Compound & Symmetry & Case & Method & Remark & Result & observed \\
\hline
Au-Cu-Sn compound AuCu₅Sn₂ & I4/mmm & - & DFT-HSE06 & doubtful: it includes the strain energy of another functional's geometry & ΔEf 0.00 eV per atom & - \\
SbB₃As₄ & P-4m2 & - & PET-MAD-S 1.6 (machine-learned potential) & - & V/N 17.2 Å3/atom & - \\
SrAgP & P63/mmc & on the lattice of BaAgP & SCAN+rVV10 & doubtful: the gap is so narrow that the bands may be crossed or inverted & computed smallest direct gap 0.114 eV & - \\
Sr3Bi2Se6 & R-3m & -1.5% uniaxial strain along [1-100] & r2SCAN+D3(BJ) & without LO-TO splitting & highest phonon wavenumber at q = 0 (without LO–TO splitting) 206 cm-1 & - \\
Li₂InGaSe₄ (lithium indium gallium selenide) & I-4 & external pressure of 4.5 GPa & DFT-PBEsol & - & computed smallest direct gap 2.085 eV & - \\
Rb2CsKAg4S4 & C2/m & - & DFT-PBEsol & - & ΔEf -0.66 eV per atom & - \\
Zr-Mo compound Zr₅Mo & C2/m & - & DFT-HSE06 & - & V/N 21.9 Å3/atom & - \\
Pd-Au-Ni-Sn compound PdAuNiSn₂ & P3m1 & biaxially strained by +1% in the (10-10) plane & DFT-HSE06 & - & V/N 18.4 Å3/atom & - \\
ScAlN₂ (scandium aluminum nitride) & Cm & same cell size and shape as ScGaN₂ & DFT-PBEsol & - & min. optical phonon freq. at Γ (imag. as negative) 150.9 cm-1 & - \\
Zn₃MgSTeSe₂ & Pmm2 & - & DFT-PBEsol & - & Hill-averaged shear modulus GH 23.52 GPa; isotropic Young's modulus in the Voigt–Reuss–Hill (VRH) scheme 62.13 GPa; highest zone-center phonon frequency of the computed cell 305.8 cm-1; alloy formation enthalpy from the Pmm2 parent compounds MgZn₃SSe₃ and MgZn₃STe₃ 11.80 meV/atom; Voigt-Reuss-Hill Poisson ratio ν_VRH 0.321; longitudinal wave speed cL in a polycrystal 4.348 km s⁻¹ & - \\
rutile molybdenum dioxide & P4₂/mnm & - & PBEsol+DMFT & - & largest persistent d-electron local moment in the paramagnet 1.634 μB; largest equal-time local magnetic moment of any d shell 2.124 μB & - \\
RbNa₂P (rubidium sodium phosphide) & R-3m & - & SevenNet-0 (machine-learned potential) & doubtful: it relaxed to a cell whose proportions differ from the given one's by over 8% & single-crystal elastic constant C44 3.83 GPa; Voigt-Reuss-Hill Poisson ratio ν_VRH 0.234; longitudinal wave speed cL in a polycrystal 3.024 km s⁻¹; transverse acoustic velocity vT in polycrystalline form 1.782 km s⁻¹; Debye temperature from elastic wave velocities 185.8 K & - \\
Ga2Se3 & Cm & - & DFT-r2SCAN & - & highest zone-center phonon frequency of the computed cell 306.8 cm-1 & - \\
half-Heusler HfPdSn & F-43m & - & DFT-HSE06 & - & computed smallest direct gap 1.775 eV & - \\
SrInGeH & P3m1 & - & DFT-HSE06 & - & V/N 22.0 Å3/atom & - \\
Cs₂Bi₂O₅ (cesium bismuth oxide) & P1 & uniaxial strain ε = -1.5% along [100] & MACE-MPA-0+D3(BJ) (machine-learned potential) & - & V/N 22.6 Å3/atom & - \\
ScBiO3 & Cc & +3% biaxial strain in the (001) plane, other dimensions held & DFT-PBEsol & - & average nearest-neighbour interatomic distance 2.120 angstrom; shortest Bi–X distance (X in the first shell) 2.174 angstrom; longest Bi–neighbour distance in the first coordination sphere 2.584 angstrom & - \\
Sn2HfSiO6 & R3 & - & rVV10 & without LO-TO splitting & highest phonon wavenumber at q = 0 (without LO–TO splitting) 670 cm-1 & - \\
Ta-Sc-Ru compound TaSc₂Ru₃ & P4/mmm & - & DFT-PBEsol & - & min. optical phonon freq. at Γ (imag. as negative) 84.90 cm-1 & - \\
B2 RuZr & Pm-3m & - & DFT-r2SCAN & - & lattice parameter a 3.259 angstrom; ρ_calc 9.223 g/cc; average nearest-neighbour interatomic distance 2.823 angstrom; mean separation ⟨d⟩ between zirconium and its 8 closest neighbors 2.823 angstrom & a = 3.25 Å (diffraction) \\
InGaAl4N6 & P3m1 & - & DFT-PBEsol & - & ΔEf -1.02 eV per atom & - \\
Mg₃HgSe₄ (magnesium mercury selenide) & P-43m & - & PET-OMAD-S (machine-learned potential) & - & bulk elastic modulus 47 GPa & - \\
KCdP (potassium cadmium phosphide) & P-6m2 & - & HLE16 & - & computed band gap 1.07 eV & - \\
TaNi2P2 & P-3m1 & - & DFT-r2SCAN & - & ΔEf -0.69 eV per atom & - \\